Simulation summary

CuPt-ordered Ga2PAs (space group R3m), +2% uniaxial strain along [11-20] by PET-OMAD-S (machine-learned potential) -> strain energy E<sub>s</sub> 2.613 meV per atom, uniaxial stress (tension positive) 1.972 GPa
SnSiSSe<sub>3</sub>, 2D form, -1.2% in-plane biaxial strain by r2SCAN -> average nearest-neighbor distance ⟨d<sub>NN</sub>⟩ 2.468 Å, distance between the outermost atomic planes 3.110 Å, minimum distance from Sn to its nearest neighbors 2.562 Å, longest Sn bond length in the first coordination shell 2.657 Å
B2 CoFe (space group Pm-3m), +1% uniaxial strain along [111] by EAM (force field) -> volume per atom 11.4 Å^3/atom; vs measured: unstrained CoFe (Pm-3m): volume = 11.66 Å³/atom (diffraction)
hafnium indium nitride HfIn<sub>3</sub>N<sub>4</sub> (space group Pm-3m, no. 221) by WC -> formation energy -0.42 eV per atom